Cu6CaAs2 (space group No. 123)
functional: AM05
calculated E_g: 0.00 eV

LuHI2 (space group No. 194), uniaxial [11-20] strain of +0.8%
functional: ωB97X
calculated E_g^dir: 8.568 eV

SrTiO3 (space group R3m)
functional: DFT-LDA
remark: doubtful
formation energy per atom: -3.68 eV/atom
measured: SrTiO3 (perovskite, Pm-3m): formation enthalpy = -1653 kJ/mol (galvanic cell measurements)

AlK2F6 (space group No. 164), P = 5 GPa
functional: OFR2
average volume per atom: 12.1 Å³ per atom

C13H11Br2N2Sb (space group Cm), +1% biaxial strain in the (001) plane
functional: r2SCAN meta-GGA
remark: doubtful: the cell may not be fully relaxed
strain along the (001) plane normal: -1.216 %

Zn4CuBa5 (space group No. 123)
functional: PET-MAD-S 1.6 (machine-learned potential)
bulk modulus K: 24 GPa

RbBr3 (space group No. 166), at the lattice parameters of KBr3
functional: WC
calculated E_g: 1.88 eV

Ag6Au (space group No. 166), P = 10 GPa
functional: r2SCAN meta-GGA
average volume per atom: 16.2 Å³ per atom

PdCo2GeSi2 (space group No. 123), P = 3 GPa
functional: DFT (PBEsol)
average volume per atom: 12.0 Å³ per atom

CoFe5MnGe (space group No. 10), P2/m ordering, 32% unlike pairs
functional: HSE06 hybrid DFT
net magnetization: 2.30 μB per atom

Ni4CoMn3 (space group No. 123)
functional: OFR2
average DOS within approximately ±0.2 eV of the Fermi level: 1.091 states/eV per atom
DOS spin polarization near E_F: 21.79 %
maximum local spin moment: 1.916 Bohr magnetons

RhW (space group No. 38)
functional: DFT (PBEsol)
average DOS within approximately ±0.4 eV of the Fermi level: 0.849 states/eV per atom
maximum zone-centre phonon frequency ω_max of the modelled cell: 232.9 1/cm

Al3Rh3Si (space group No. 166)
functional: HSE06 hybrid DFT
calculated E_g: 0.00 eV

KB2SbO6 (space group No. 148)
functional: DFT (PBEsol)
lowest Γ-point phonon frequency excluding acoustic modes (imaginary reported as negative): 116.4 1/cm
mean high-frequency relative permittivity: 2.953
long-wavelength index of refraction (isotropic average): 1.718
n_e − n_o: -0.226

Sn4N2TeSe (space group No. 187)
functional: DFT (PBEsol)
formation energy per atom: 0.21 eV/atom

La2NAs (space group No. 129)
functional: HSE06 hybrid DFT
calculated E_g^dir: 0.345 eV

half-Heusler PtTiGe (space group No. 216), [001], [110] shear strain component = +1.2%
functional: SCAN+rVV10
hole effective mass m_h* harmonically averaged over directions: 0.624 m_e
energy difference ΔE with respect to the unstrained lattice: 0.549 meV per atom
shearing stress: 0.972 GPa

VMoS2Se2 (space group C2/m)
functional: r2SCAN+rVV10
mean Mo-site bond distance (CN = 6): 2.452 Å

BiF3 (space group No. 194), P = 2.5 GPa
functional: DFT (PBEsol)
calculated E_g: 5.29 eV

InPbSb (space group R3m)
functional: PET-OMAD-S (machine-learned potential)
lowest Γ-point phonon frequency excluding acoustic modes (imaginary reported as negative): 35.52 1/cm

Zr2GeAsTe2 (space group No. 115)
functional: M06-SX
average DOS within approximately ±0.2 eV of the Fermi level: 0.209 states/eV per atom

V4Ti3Nb2 (space group No. 164)
functional: DFT (PBEsol)
average volume per atom: 15.2 Å³ per atom

Pt2VSe3Te3 (space group No. 156)
functional: rev-vdW-DF2
formation energy per atom: -0.38 eV/atom

Sr2AsF (space group R-3m)
functional: HISS
remark: doubtful: the cell is unstable against strain in DFT
elastic modulus C11: 56.86 GPa
elastic modulus C12: 38.03 GPa
elastic modulus C13: 19.65 GPa
elastic modulus C33: 31.34 GPa
elastic modulus C44: 15.48 GPa

CdMg4S2Se3 (space group I-4m2)
functional: HSE06 hybrid DFT
calculated E_g^dir: 3.049 eV

RhIrMoAl (space group No. 47)
functional: DFT (PBEsol)
formation energy per atom: -0.27 eV/atom

Al3AsSeS2 (space group Cm)
functional: r2SCAN+rVV10
average volume per atom: 20.8 Å³ per atom

V2MgO6 (space group No. 162)
functional: HSE06 hybrid DFT
remark: doubtful
electron effective mass m*: 3.70 m_e

SnAg8 (space group No. 139)
functional: GFN1-xTB (tight binding)
average volume per atom: 18.3 Å³ per atom

RhK2CsO2 (space group No. 139), biaxially strained by +3% in the (001) plane
functional: DFT-LDA
maximum local spin moment: 1.279 Bohr magnetons

Zr2N2O (space group No. 139), biaxially strained by +2% in the (100) plane
functional: DFT (PBEsol)
remark: doubtful
hole effective mass m_h* harmonically averaged over directions: 0.775 m_e

OsMnBaO6 (space group No. 149), biaxially strained by -4.5% in the (0001) plane
functional: r2SCAN meta-GGA
calculated E_g: 0.00 eV